Compound  Symmetry  Method  Result  measured
Cr1 F3  No. 167  LAK  calculated band gap 3.47 eV  -
monoclinic ThC2  -  DFT-PBE  lattice constant a 6.736 Å; lattice constant b 4.264 Å; lattice constant c 6.722 Å; cell angle β 103.58 degrees  a = 6.691, b = 4.231, c = 6.744 Å (monoclinic C2/c, powder, on the paper's own axes)